Calculated properties

When monoclinic Ta₃WC₄ [C2/m] (biaxially strained by +3% in the (001) plane) is calculated with r2SCAN, the electronic density of states near the Fermi level (within about 0.2 eV) is 0.369 states/eV per atom, the energy difference ΔE with respect to the unstrained lattice is 40.93 meV per atom and the mean in-plane stress σ∥ (positive = tensile) is 18.90 GPa.

We ran HSE06 on hexagonal TiSiC₂ [P6₃mc] and found that its calculated band gap is 1.9 eV.

We ran rev-vdW-DF2 on trigonal PbSi₃C₂Ge₂ [P3m1] and found that its electronic density of states near the Fermi level (within about 0.2 eV) is 0.187 states/eV per atom.

When orthorhombic ordered Si₀.₁₂₅Ge₀.₈₇₅ [Amm2] (applied [100]–[010] shear of +2.4%) is calculated with LDA, the energy difference ΔE with respect to the unstrained lattice is 1.681 meV per atom and the shear stress is 1.044 GPa.

We ran PBEsol on orthorhombic TiAu₃Al₈ [C222] and found that its electronic density of states near the Fermi level (within about 0.4 eV) is 0.404 states/eV per atom.

We ran GW (G0W0@PBE) on rhombohedral ordered K₀.₅Na₀.₅I [R3̄m] (+3% (0001) biaxial strain, out-of-plane dimension fixed) and found that its calculated direct gap Eg,dir is 5.752 eV.

We ran PBE on monoclinic ZrTa₂C₃ [C2/m] and found that its calculated band gap is 0.0 eV.

We ran PET-OMAD-S (machine-learned potential) on trigonal Zr₃CN₂ [P3̄m1] and found that its volume is 12 Å³ per atom.

When orthorhombic TiWN₂ [Pmm2] is calculated with PET-MAD-S 1.6 (machine-learned potential), the bulk elastic modulus is 285 GPa.

When tetragonal rutile tin dioxide (biaxially strained by -1.2% in the (110) plane) is calculated with rigid-ion Morse (force field), the volume is 12 Å³ per atom. Experiment gives unstrained SnO2 (P42/mnm) a volume of 11.97 Å³/atom (diffraction).

When Ba2H3NSe6 [P-62m] is calculated with PBE, the formation energy per atom is -0.5 eV/atom.

We ran PBE on CuO [P63mc] (remark: without LO-TO splitting) and found that its highest-frequency Γ mode without LO–TO splitting is 478 cm-1. Experimentally, CuO (monoclinic tenorite, C2/c) has a highest zone-centre phonon of 633.5 cm⁻¹ (powder, in situ Raman).

We ran PBE+U on monoclinic CaMn₄O₇ [C2/c] and found that its formation energy per atom is -2.1 eV/atom.

When NbW3Se8 [Imm2] (+1.5% shear strain between [001] and [010]) is calculated with PBE+D3(BJ) (remark: doubtful), the electronic density of states near the Fermi level (within about 0.4 eV) is 0.265 states/eV per atom.

We ran MACE-MPA-0 (machine-learned potential) on orthorhombic palladium [Cmcm] and found that its volume is 16 Å³ per atom. Experiment gives Pd (Fm-3m) a volume of 14.75 Å³/atom (diffraction).

When Na3CaBiSe4 [P-43m] is calculated with rSCAN (remark: doubtful: it includes the strain energy of another functional's geometry), the formation energy per atom is -1.0 eV/atom.